Calculated properties

- Cd2Sn2HgTe5 (P-1, No. 2), P-1 order with 44% unlike pairs: PET-OMAD-S (machine-learned potential) V/N 28 A^3/atom
- chalcopyrite CdSnP2 (I-42d), +3% biaxial strain in the (001) plane: SevenNet-l3i5 (machine-learned potential) strain energy per atom 10.03 meV/atom, average in-plane stress (tensile positive) 1.994 GPa
- AgBiTe2 (R3m, No. 160): HSE06 hybrid DFT (remark: doubtful: it relaxed to a cell whose proportions differ from the given one's by over 8%) calculated band gap 1.2 eV [experiment: AgBiTe2 (rocksalt (B1), Fm-3m): band gap 0.3 eV]
- Fe4SiGe3 (Im-3m, No. 229): r2SCAN meta-GGA (remark: doubtful) DOS within ~0.2 eV of EF 0.206 states/eV per atom
- NpN (Fm-3m, No. 225): MS-PBEl net magnetic moment μ 1.4 μB per atom [experiment: saturation moment per atom 0.7 μB (NaCl type, extrapolated to 0 K)]
- orthorhombic perovskite BiInO3 (Pna21, No. 33), +0.75% biaxial strain in the (100) plane: r2SCAN meta-GGA cell length a 5.936 Å, unit cell dimension b 5.680 Å, length of lattice vector c 8.479 Å, density ρ 8.639 g/cm3, average nearest-neighbour interatomic distance 2.162 Å, min. O–1NN distance 2.146 Å [experiment: BiInO3 (Pna21): a = 5.955, b = 5.602, c = 8.386 Å (diffraction, on the paper's own axes)]
- BaRuPtO6 (P312, No. 149): r2SCAN meta-GGA net magnetic moment μ 0.2 μB per atom
- CB4Cl6O (R3m, No. 160), at 1.5 GPa: r²SCAN+D3(BJ) (remark: doubtful) hole conductivity effective mass (directional harmonic mean) 5.664 m_0
- Zr3NbGa2C2 (P3m1, No. 156): OFR2 DOS within ~0.4 eV of EF 0.367 states/eV per atom
- Cr2Au5Si (Pbam, No. 55): HSE06 hybrid DFT (remark: not the ground state) calculated band gap 0.0 eV
- PtCu6Ge (P-6m2, No. 187): HSE06 hybrid DFT calculated band gap 0.0 eV
- Rb3KIn4Bi4H4 (R3m, No. 160): r2SCAN meta-GGA (remark: doubtful: the gap is so narrow that the bands may be inverted) hole conductivity effective mass (directional harmonic mean) 0.049 m_0
- Cd3MgS2Te2 (R3m, No. 160): HSE06 hybrid DFT calculated Eg (direct) 0.996 eV, hole conductivity effective mass (directional harmonic mean) 0.335 m_0
- Al6Sn5 (R-3c, No. 167): DFT (PBEsol) (remark: without LO-TO splitting) top zone-centre optical mode 310 1/cm
- Sc4BiTe2Se (I4/mmm, No. 139): DFT (PBEsol) DOS within ~0.2 eV of EF 0.540 states/eV per atom
- kagome FeGe: r2SCAN meta-GGA V/N 15 A^3/atom [experiment: FeGe (P213): volume 12.89 Å³/atom (diffraction)]
- RuCoPtPd (Pmmm, No. 47), on the lattice of FeCoPtPd: r²SCAN-L net magnetic moment μ 0.9 μB per atom
- PtNiAg2Al6 (Amm2): BEEF-vdW DOS within ~0.2 eV of EF 0.236 states/eV per atom
- IrAsTe (Pca21, No. 29), -2.25% uniaxial strain along [010]: DFT (PBEsol) V/N 19 A^3/atom
- Cu4CdSnS6 (P2/m, No. 10): optB86b-vdW (remark: doubtful: it includes the strain energy of another functional's geometry) E_form -0.3 eV per atom
- UCo2Ge2 (I4/mmm), +2.4% biaxial strain in the (001) plane, other dimensions held: SevenNet-l3i5 (machine-learned potential) (remark: without LO-TO splitting) top zone-centre optical mode 252 1/cm
- In2B2N3P (R3m, No. 160): r²SCAN+rVV10 (remark: doubtful: the average over energy may be far from the value at the Fermi level itself, and can even change the other way) DOS within ~0.2 eV of EF 0.214 states/eV per atom
- B2Al4As5P (P3m1, No. 156): DFT (PBEsol) bulk elastic modulus 85 GPa
- CaSrSc4O8 (P-31m, No. 162): rigid-ion Morse (force field) (remark: without LO-TO splitting) top zone-centre optical mode 943 1/cm
- Ba2Pb4HfO8 (I4/mmm, No. 139), at 3 GPa: HSE06 hybrid DFT cell length a 7.276 Å, length of lattice vector c 10.34 Å, density ρ 8.551 g/cm3, average nearest-neighbour interatomic distance 2.357 Å, min. O–1NN distance 2.095 Å, largest O–ligand distance in the first coordination shell 2.586 Å
- MgGeIn2O5 (P3m1): r²SCAN+rVV10 calculated Eg (direct) 1.576 eV
- LaH2Br (R-3m): DFT-LDA effective mass of electrons 2.65 m_0
- Ti2Cu3 (P4/nmm, No. 129), +2.4% biaxial strain in the (001) plane: r²SCAN+D3(BJ) net magnetic moment μ 0.1 μB per atom
- Hg2Zn2STe3 (R3m, No. 160): PET-OMAD-S (machine-learned potential) (remark: without LO-TO splitting) top zone-centre optical mode 260 1/cm
- Cd6S2SeTe3 (P3m1, No. 156), -1% uniaxial strain along [0001]: SOGGA11-X calculated Eg (direct) 2.546 eV
- FeCu12In3 (P4/mmm, No. 123), +4.5% uniaxial strain along [100], other dimensions held: HSE12s calculated band gap 0.0 eV
- CaCu4SbAs (Cmmm, No. 65), at 6 GPa: PBEsol+SOC DOS within ~0.4 eV of EF 0.243 states/eV per atom